ordered Hf11Ta0.5Nb0.5O12N8 (Pm) by r2SCANh -> calculated band gap 1.49 eV
zircon-type scandium orthovanadate (I4_1/amd) by GW (G0W0 from r2SCAN) -> calculated band gap 4.68 eV [expt.: optical gap 3.49 eV (77 K, lowest band of the luminescence excitation spectrum)]